formula & symmetry & case & experiment & theory & atomic volume [Å³/atom] \\
\hline
ε-Ti2N & P42/mnm & +1.2% biaxial strain in the (100) plane & unstrained Ti2N (P42/mnm): volume = 12.37 Å³/atom (diffraction) & rVV10 & 13 \\
β-tin(II) sulfide & - & +1% biaxial strain in the (001) plane & unstrained SnS (Pnma): volume = 24.19 Å³/atom (diffraction) & DFT (r2SCAN) & 25 \\